First-principles data

Al4Ga4N7P (#8), +1.2% biaxial strain parallel to (010) by MACE-MPA-0+D3(BJ) (machine-learned potential) -> E(ε) − E(0) 3.269 meV/atom, avg. in-plane stress (+ = tension) 3.616 GPa
Ni9Fe2Mn (#164), -3% biaxial strain parallel to (0001) by PBEsol -> cell length a 4.794 Å, cell length c 6.162 Å, mass per unit volume 9.410 g/cm³, average nearest-neighbor distance 2.393 Å, shortest Ni nearest-neighbour distance 2.388 Å, largest Ni–ligand distance in the first coordination shell 2.488 Å
SbB7N8 (#8), -0.75% [010] uniaxial strain by GFN1-xTB (tight binding) -> computed electronic band gap 0.44 eV
BAlN2 (#156) by WC -> mean atomic volume 8.3 Å3/atom
ZnTe (F-43m), -0.5% biaxial strain in the (001) plane by PBE (remark: doubtful) -> average ε∞ 9.044, polarization-averaged long-wavelength refractive index 3.007 [measured: unstrained ZnTe (zincblende, F-43m): electronic permittivity = 7.3, refractive index = 2.8 (at 1030 nm)]
Cd3Ni4Si3 (#6), biaxially strained by +2.4% in the (100) plane, cell otherwise fixed by PBEsol -> average nearest-neighbor distance 2.423 Å, shortest Cd nearest-neighbour distance 2.621 Å, largest Cd–ligand distance in the first coordination shell 3.180 Å
Zr2BaSrO6 (#25) by PBE -> effective mass of electrons 0.60 m0
LiCo3C (Pm-3m) by PBE -> single-crystal elastic constant C12 78.81 GPa, single-crystal elastic constant C44 63.89 GPa, ν_VRH 0.284, longitudinal acoustic velocity (polycrystalline average) 6.973 km s⁻¹, polycrystalline transverse sound velocity 3.828 km s⁻¹, elastic Debye temperature θD 583.8 K
ordered Ga0.8Al0.2As (#82) by r2SCAN+D3(BJ) (remark: doubtful: it includes the strain energy of another functional's geometry) -> heat of formation -0.47 eV atom⁻¹
BiSbSeTe2, sheet by PBE -> computed electronic band gap 0.89 eV
MnOTe (Imm2), -2% biaxial strain in the (001) plane by MACE-MPA-0 (machine-learned potential) -> mean atomic volume 23.8 Å3/atom
CoRu (#65) by optB88-vdW -> magnetic moment 1.13 μ_B/atom
orthorhombic PtSi (Pnma), -4.5% biaxial strain in the (001) plane, other dimensions held by PBE -> mean density of states in a window of roughly ±0.2 eV centred on EF 0.232 states/eV per atom
Ga4In2Se3S3, sheet, uniaxial ε = +3% along the shortest lattice translation by PBE (remark: doubtful) -> CBM depth below vacuum 4.17 eV
Ge2Sc2Se5 (#164) by rev-vdW-DF2 -> heat of formation -1.04 eV atom⁻¹
PbZnPdRu (#99), +1.6% biaxial strain parallel to (001) by LDA -> mean atomic volume 15.9 Å3/atom
BiAsSeTe2, sheet, with the lattice vectors of BiSbSeTe2 by HSE06 -> computed Eg^dir 1.317 eV
Ge2BiGaTe5 (#156) by rev-vdW-DF2 -> heat of formation -0.14 eV atom⁻¹
ordered GeS0.5Se0.5, sheet, -1.2% equibiaxial in-plane strain by LDA -> computed Eg^dir 0.957 eV
SnTl2Ca (#123) by r²SCAN -> mass per unit volume 8.494 g/cm³, average nearest-neighbor distance 3.359 Å, cell length a 4.751 Å, cell length c 4.917 Å, average distance from the Tl site to its 12 nearest neighbors 3.399 Å
Zn4SiGe3N8 (#1), -2.4% [010] uniaxial strain by r2SCAN+D3(BJ) -> mean atomic volume 11.4 Å3/atom
wurtzite CdS by WC -> mean atomic volume 24.7 Å3/atom [measured: volume = 25.12 Å³/atom (diffraction)]
BiSbTe3, sheet by PET-MAD-S 1.6 (machine-learned potential) -> heat of formation -0.20 eV atom⁻¹
Mn2Rh2SbPb3 (#6) by PBE -> computed electronic band gap 0.00 eV